Calculated properties

| crystal | symmetry | system | method | atomic volume [Å³ per atom] | lab value |
|---|---|---|---|---|---|
| YCu4In | F-43m, No. 216 | nonmagnetic calculation | r2SCAN | 15 | - |
| Rh3Pt3Sn2Bi4 | P-3m1, No. 164 | - | r2SCAN+rVV10 | 21 | - |
| ordered K0.5Na0.5SrRu3As3 | P4mm, No. 99 | - | r2SCAN+rVV10 | 20 | - |
| Mn2CoAu | P4/nmm | - | r2SCAN | 14 | - |
| Sb2AsSe | Cm, No. 8 | - | r2SCAN+D4 | 26 | - |
| K2Ge2O3 | I2_13, No. 199 | - | r2SCAN | 18 | - |
| Ta3Co16 | R3, No. 146 | - | r2SCAN | 12 | - |
| AgSc31Se32S16 | P-1, No. 2 | - | r2SCANh | 23 | - |
| Ag2ZnSnS4 | Pm, No. 6 | - | r2SCAN+rVV10 | 20 | - |
| ScNbO4 | C2/m, No. 12 | - | r2SCAN | 14 | - |
| Nb2Pb2C | P-3m1, No. 164 | - | r2SCAN | 21 | - |
| Hf5C3Te | P-62m | - | r2SCAN | 16 | - |
| Ca2MgWO6 | R3 | - | HSE06 | 12 | Ca2MgWO6 (P21/c): volume 11.60 Å³/atom (293 K, diffraction) |
| Hf2N2Po | P4_2/nmc, No. 137 | - | r2SCAN | 20 | - |
| Sc5Zr7Ni8Cu4Sn12 | Pm, No. 6 | - | r2SCAN | 19 | - |
| Ba3V2O8 | R-3m | - | r2SCAN | 16 | volume 15.70 Å³/atom (diffraction) |
| Pb7SnTe8 | P-1 | - | r2SCAN+rVV10 | 34 | - |
| ordered Mg0.8Zn0.2O | C2/m, No. 12 | - | r2SCAN+rVV10 | 9 | - |
| chalcopyrite CuGaS2 | I-42d | - | r2SCAN | 19 | volume 18.75 Å³/atom (diffraction) |
| Ga2P2HCl | P2_1/m, No. 11 | - | r2SCAN+rVV10 | 20 | - |
| Al3TeS2 | Cm, No. 8 | - | HSEsol | 25 | - |
| Rh2O3(II)-type Fe2O3 | - | - | r2SCAN+U | 10 | Fe2O3 (R-3c): volume 10.04 Å³/atom (diffraction) |
| Ca15Hf2Ti13Tc2O48 | P1, No. 1 | - | r2SCAN | 11 | - |
| Ba5Ta2O10 | Ama2, No. 40 | - | r2SCAN | 17 | - |
| Cu16CdBe7SnSi7Te32 | P-42m, No. 111 | - | HSEsol | 25 | - |
| CdF2·2H2O | I-4m2 | - | r2SCAN+rVV10 | 9 | - |
| ZnGa2S4 | I-42m, No. 121 | - | r2SCAN | 21 | - |
| CsIrPtSiAs | Imm2, No. 44 | - | PBEsol | 23 | - |
| YRu3O9 | Cmc2_1, No. 36 | - | r2SCAN+rVV10 | 12 | - |
| Cs2NaGdH6 | Fm-3m, No. 225 | - | r2SCAN+rVV10 | 20 | - |
| Y4Sc3S8 | I4/mmm, No. 139 | - | r2SCAN | 21 | - |
| Mg9W12(OH)2S24I4Cl12 | P3, No. 143 | - | r2SCAN | 23 | - |